First-principles data

| formula | space group | system | functional | remark | result | measured |
|---|---|---|---|---|---|---|
| LiBeSb | R3m | - | r²SCAN+rVV10 | - | ΔEf -0.34 eV/atom | - |
| sperrylite (platinum diarsenide) | - | temperature: 600, bands: hse06, doping: 21 | r²SCAN's bands fitted to HSE06's (with spin-orbit coupling) | - | bandgap of the input band structure (HSE06 with spin-orbit coupling, negative if the bands overlap) 0.72 eV | - |
| BiCdO₂I | Pnma | - | Meep, on r²SCAN with the gap of HSE06 | - | extinction ratio of the wire grid at 193 nm 33.6 dB; WGP transmittance at 193 nm 26 % | - |
| VCrB₂ | Amm2 | - | DFT-r2SCAN | - | modulus of rigidity (G) 237 GPa; elastic modulus 564 GPa | - |
| calcium titanate (CaTiO₃) | Pna2₁ | - | DFT-r2SCAN | - | average volume per atom 11.2 Å3/atom | CaTiO3 (Pnma): volume = 11.18 Å³/atom (diffraction) |
| Co₂Pt | Immm | - | DFT-r2SCAN | - | net magnetization 1.45 Bohr magnetons per atom | - |
| calcium gallate (CaGa₂O₄) | Pnma | - | DFT-r2SCAN | - | average volume per atom 12.3 Å3/atom | CaGa2O4 (P21/c): volume = 13.29 Å³/atom (diffraction) |
| TiNb₂SbTe₆ | Fmm2 | - | DFT-HSE06 | - | theoretical smallest valence-to-conduction band separation at the same k-point 0.99 eV | - |
| SnBrF | Pna2₁ | - | r²SCAN, of the electrons alone, at long wavelengths | - | birefringence δ 0.113; index of refraction (n) 2.005 | - |
| Nb₆InAs | F4₁32 | - | r²SCAN+rVV10 | - | density ρ 8.77 g/cm³; energy relative to competing phases 56 meV per atom; cohesive energy Ec 6.01 eV/atom; total density of states (TDOS) at EF 1.27 per eV per atom | - |
| Mo₂Tc | I4/mmm | (101) surface | r²SCAN+rVV10 | - | work function Φ 3.92 eV | - |
| Cs₂SmReN₄ | Pc | - | DD-r²SCANH | 4f levels left out | theoretical band gap 3.64 eV | - |
| PaMnC2 | P4/nmm | - | DFT-PBEsol | - | density ρ 11.26 g/cm³; total density of states (TDOS) at EF 0.65 per eV per atom | - |
| Zr₇N | R-3 | spin-orbit: if heavy | r²SCAN with the coupling to phonons | - | r2SCAN electronic specific heat coefficient γ, including any spin-orbit correction 39.57 mJ/(mol K²) | - |
| CoAsTe | P2₁/c | - | r²SCAN+rVV10 | - | net magnetization 0.00 Bohr magnetons per atom | - |
| germanium telluride (GeTe) | Pnma | - | r²SCAN+D4 | - | modulus of rigidity (G) 13 GPa; elastic modulus 34 GPa | GeTe (R3m): shear modulus = 20 GPa (resonant ultrasound spectroscopy at room temperature), Young's modulus = 50.9 GPa (resonant ultrasound spectroscopy at room temperature) |